DFT results

At the r2SCAN+rVV10 level, CoFeO(PO4) (C2/c) shows a volume of 10.9 A^3/atom. As measured, CoFeO(PO4) (Pnma) has a volume of 10.90 Å³/atom (diffraction).
At the r2SCAN meta-GGA level, LiAgBe4 (F-43m) shows a volume of 10.1 A^3/atom.